First-principles data

[GGA-PBE] Cs2O (space group Fm-3m): calculated band gap = 1.58 eV; vs lab value: Cs2O (R-3m): band gap 2.0 eV (n-type)
[r²SCAN] Ba₃Fe₂O₉Ru (space group R3̄m): energy of formation = -2.20 eV/atom
[GGA-PBE] AgLiRb₂Te₂ (space group P4̄m2): volume = 33.4 Å³/atom
[r²SCAN] HfPaU (space group P6₃/mmc): energy of formation = 0.03 eV/atom
[r²SCAN] As₂FeKMn (space group I4̄m2): volume = 22.8 Å³/atom
[r2SCAN+rVV10] AlCl₄Cs (space group Pnma): volume = 31.1 Å³/atom; vs lab value: volume 32.35 Å³/atom (diffraction)
[GGA-PBE] Cs₂Cu₂HfSe₄ (space group P4₂/mcm): calculated band gap = 1.83 eV
[r²SCAN] F₄MoNa (space group P2₁/c): volume = 13.9 Å³/atom
[PBE linear response, Monte Carlo] BMnRe (space group Fmmm), transition: Néel: Néel temperature by linear response = 597 K
[r2SCAN+U] Fe₃O₆Ti (space group P1): energy of formation = -2.13 eV/atom
[DFT-LDA] C₂GdMo (space group Pnma): energy of formation = -0.31 eV/atom
[r²SCAN] IrNaO₆Ru (space group P312): energy of formation = -1.07 eV/atom
[r2SCAN+rVV10] K3LuBr6 (space group P21/c): energy of formation = -2.04 eV/atom
[r2SCAN+rVV10] CdCN2 (space group P63/mmc): net moment = 0.00 μB/atom
[HSE] Cs₂F₇Fe (space group I4/mmm): largest atomic moment = 3.22 μB, magnetisation = 0.00 T, lead of parallel spins over the best other order = -365 meV per magnetic atom
[GGA-PBE] Hf2IrGe (space group Pmmn): energy of formation = -0.82 eV/atom
[r²SCAN] CrH₂LiO (space group Imm2): volume = 9.3 Å³/atom
[GGA-PBE] RbSe₂Ti (space group R3̄m): largest atomic moment = 0.81 μB, magnetisation = 0.00 T, size of the spin polarisation at Fermi level = 0.0 %, lead of parallel spins over the best other order = -1.2 meV per magnetic atom
[GGA-PBE] KNpTe₂ (space group R3̄m): volume = 37.5 Å³/atom
[r²SCAN] FeGaPt₂ (space group I4/mmm): net moment = 0.87 μB/atom
[G0W0 with the Bethe-Salpeter equation (from r2SCAN)] LiO₃P (space group C2/c) (remark: estimated for the indirect exciton, with the direct one at 8.86 eV): calculated optical gap by G0W0 and the Bethe-Salpeter equation = 8.76 eV
[r²SCAN] F₄ORb₂Tc (space group P4/mmm): density = 3.95 g/cm³, cohesive energy = 4.38 eV/atom
[GGA-PBE] RhSn₂Sr (space group Cmcm): volume = 24.9 Å³/atom
[an optimally tuned hybrid with spin-orbit coupling] beta-Cu₂HgI₄ (space group I4̄2m): calculated band gap = 1.95 eV; vs lab value: Cu2HgI4 (I-42m): band gap 1.96 eV (film, optical measurement)
[r2SCAN+U] Li₁₁Ni₅O₁₆ (space group Cm): calculated least direct gap = 0.95 eV
[GGA-PBE] IrTi₃ (space group Pm3̄m): energy of formation = -0.40 eV/atom
[PET-OMat, Reuss's bound at 300 K (on a structure that the potential relaxed and DFT didn't)] NbNdO₄ (space group I4₁/amd): Reuss bulk modulus at 300 K by a learned potential = 110 GPa
[r2SCAN+D4] Cl₄S (space group P2/c): density = 2.11 g/cm³, energy above competing phases = 89 meV/atom
[GGA-PBE] FeGaMn (space group P3̄m1): volume = 12.3 Å³/atom
[r²SCAN] matlockite (ClFPb): calculated least direct gap = 3.90 eV; vs lab value: optical gap 4.59 eV (single crystal, transmission edge)
[HSEsol] NaSe₄Sn₂Y (space group C2/m): net moment = 0.00 μB/atom
[r2SCAN+rVV10] Mn₂Sb₆Se₁₁ (space group P3̄m1): largest atomic moment = 4.08 μB, magnetisation = 0.00 T, lead of parallel spins over the best other order = -326 meV per magnetic atom